DFT results

BaZrO3 in I4/mcm, +4.5% shear strain between [110] and [001] by AM05 → mean electronic dielectric constant ε_∞ 4.922, directionally averaged long-wavelength refractive index 2.219; vs observed: unstrained BaZrO3 (Pm-3m): electronic permittivity 4
CdHgZn6S8 in P3m1 by PBEsol (remark: doubtful) → mean electronic dielectric constant ε_∞ 6.677, κ_l,avg (300 K) 4.163 W m⁻¹ K⁻¹, lattice thermal conductivity perpendicular to the c axis at 300 K 5.380 W m⁻¹ K⁻¹, κ_L,c(300 K) 1.730 W m⁻¹ K⁻¹, directionally averaged lattice thermal conductivity at 300 K without isotope scattering 4.385 W m⁻¹ K⁻¹, directionally averaged long-wavelength refractive index 2.584
Mg2Zn2Se3S in C2 by r2SCAN+D3(BJ)-ATM → mean electronic dielectric constant ε_∞ 5.019, directionally averaged long-wavelength refractive index 2.240
CaCd2Zn2Se5 in R3m by PBEsol (remark: doubtful) → mean electronic dielectric constant ε_∞ 6.995, directionally averaged long-wavelength refractive index 2.645
HgGa2S2Se2 in C2, +4.5% shear strain between [100] and [010] by PBEsol (remark: doubtful) → mean electronic dielectric constant ε_∞ 7.968, directionally averaged long-wavelength refractive index 2.823
Sc2TaNbO8 in C2 by r2SCAN+D3(BJ)-ATM → mean electronic dielectric constant ε_∞ 5.022, directionally averaged long-wavelength refractive index 2.241
gamma-Ge3N4 in Fd-3m, at 10 GPa by LDA → mean electronic dielectric constant ε_∞ 6.577, directionally averaged long-wavelength refractive index 2.565, optical anisotropy Δn (n_e − n_o) 0.000; vs observed: Ge3N4 (Fd-3m) at ambient pressure: refractive index 2.4 (Brillouin scattering combined with laser ultrasonics)
SrCO3 (strontium carbonate) in R3m, +2% uniaxial strain along [1-100], other dimensions held by LDA → mean electronic dielectric constant ε_∞ 2.878, directionally averaged long-wavelength refractive index 1.696; vs observed: unstrained SrCO3 (Pnma): refractive index 1.61 (at 589 nm)
SrMgO2 in I41/amd by PBEsol → mean electronic dielectric constant ε_∞ 3.796, directionally averaged long-wavelength refractive index 1.948, optical anisotropy Δn (n_e − n_o) -0.054
Ba2BeN2 in I4/mmm, +1.5% uniaxial strain along [100], other dimensions held by PBEsol+D3(BJ) (remark: doubtful) → mean electronic dielectric constant ε_∞ 6.798, directionally averaged long-wavelength refractive index 2.607
Rb2Po in I4/mmm by PBEsol → mean electronic dielectric constant ε_∞ 3.874, directionally averaged long-wavelength refractive index 1.968
BeTe (beryllium telluride) in P42/mnm, -2% uniaxial strain along [110] by AM05 → mean electronic dielectric constant ε_∞ 7.067, directionally averaged long-wavelength refractive index 2.658; vs observed: unstrained BeTe (F-43m): refractive index 2.65 (at 589 nm); unstrained BeTe (zinc blende, F-43m): electronic permittivity 7 (298 K, infrared reflection)
YLuPBiO8 in I-4m2 by PBEsol (remark: doubtful) → mean electronic dielectric constant ε_∞ 4.466, directionally averaged long-wavelength refractive index 2.113
Hf3TiRh4Sb4 in P-43m by PBEsol (remark: doubtful) → mean electronic dielectric constant ε_∞ 16.65, directionally averaged long-wavelength refractive index 4.081
BaPdO3 in P63mc by r2SCAN → mean electronic dielectric constant ε_∞ 5.292, directionally averaged long-wavelength refractive index 2.300
YTeF in C2/m by r2SCAN (remark: doubtful) → mean electronic dielectric constant ε_∞ 6.548, directionally averaged long-wavelength refractive index 2.559
SrCdF4 in Cmc21 by PBEsol → mean electronic dielectric constant ε_∞ 2.441, directionally averaged long-wavelength refractive index 1.562
Sc2S2Te in Immm by PBEsol (remark: doubtful) → mean electronic dielectric constant ε_∞ 11.25, directionally averaged long-wavelength refractive index 3.353
BeZnCdTe3 in Cc by AK13 → mean electronic dielectric constant ε_∞ 6.861, directionally averaged long-wavelength refractive index 2.619
Rb2AcYTe3S in Pm by PBEsol → mean electronic dielectric constant ε_∞ 5.969, directionally averaged long-wavelength refractive index 2.443
RbLiZnSe2 in I-4m2 by PBEsol → mean electronic dielectric constant ε_∞ 5.266, directionally averaged long-wavelength refractive index 2.295, optical anisotropy Δn (n_e − n_o) -0.182
Zn2Sn2GeO8 in C2 by r2SCAN+D3(BJ)-ATM → mean electronic dielectric constant ε_∞ 3.896, directionally averaged long-wavelength refractive index 1.974
Ba2AuP in R3m by PBEsol (remark: doubtful) → mean electronic dielectric constant ε_∞ 11.29, κ_l,avg (300 K) 0.929 W m⁻¹ K⁻¹, lattice thermal conductivity perpendicular to the c axis at 300 K 0.971 W m⁻¹ K⁻¹, κ_L,c(300 K) 0.844 W m⁻¹ K⁻¹, directionally averaged lattice thermal conductivity at 300 K without isotope scattering 0.929 W m⁻¹ K⁻¹, directionally averaged long-wavelength refractive index 3.361
Sr3SSe2 in P-3m1 by PBEsol → mean electronic dielectric constant ε_∞ 5.223, directionally averaged long-wavelength refractive index 2.285, optical anisotropy Δn (n_e − n_o) -0.003